Simulation summary

We ran MACE-MPA-0 (machine-learned potential) on sodium zinc antimonide in F-43m and found that its bulk elastic modulus is 32 GPa.
We ran optB86b-vdW on rutile ruthenium oxide (+1.5% uniaxial deformation along [100]) and found that its near-Fermi-level density of states (DOS, window half-width ≈ 0.2 eV) is 0.593 states/eV per atom.
When Sn2Ge2STe2Se in Pm is calculated with r²SCAN+rVV10, the heat of formation is -0.24 eV atom⁻¹.
We ran OFR2 on Hf3NbN3 in R3m and found that its near-Fermi-level density of states (DOS, window half-width ≈ 0.2 eV) is 0.427 states/eV per atom.
We ran HSE06 hybrid DFT on Y6WO12 in R-3 (+1.5% biaxial strain in the (11-20) plane) and found that its calculated band gap E_g is 4.59 eV.
We ran PET-OMat-S (machine-learned potential) on Ni5Pt3Al2 in Pm and found that its heat of formation is -0.44 eV atom⁻¹.
When AgGaSi5 in P4/mmm is calculated with rev-vdW-DF2, the near-Fermi-level density of states (DOS, window half-width ≈ 0.2 eV) is 0.370 states/eV per atom.
We ran MACE-MPA-0+D3(BJ) (machine-learned potential) on Hg6Se5S in C2 and found that its arithmetic mean of the Voigt and Reuss shear moduli is 12.75 GPa, its VRH-averaged elastic modulus E is 33.50 GPa, its highest Gamma-point phonon wavenumber of the calculated cell is 299.7 cm-1, its energy of mixing ΔE_mix (reference states: HgSe and HgS, both in space group P3221) is 1.738 meV per atom, its ν_VRH is 0.313 and its longitudinal sound velocity v_l (polycrystalline) is 2.322 km/s.
When V2ZrTiN4 in Cmmm is calculated with DFT (PBEsol) (remark: not the ground state; doubtful), the heat of formation is -1.50 eV atom⁻¹.
We ran MACE-MPA-0 (machine-learned potential) on Ti4CuAg in P4/mmm (using the Ti4AuAg cell parameters) (remark: without LO-TO splitting) and found that its highest Γ-point phonon frequency is 253 cm-1.
When Ba2SiF8 in C2/m is calculated with SCAN+rVV10, the calculated band gap E_g is 7.06 eV.
In experiments on NbNi2Ga (Fm-3m), a = 5.956 Å (experimental value quoted from Waki et al.). We ran r2SCAN meta-GGA on Heusler NbNi2Ga in Fm-3m and found that its ρ_calc is 8.902 g/cm³, its average nearest-neighbour interatomic distance is 2.569 Å, its a-axis lattice constant is 5.934 Å and its average distance from the Nb site to its 8 nearest neighbors is 2.569 Å.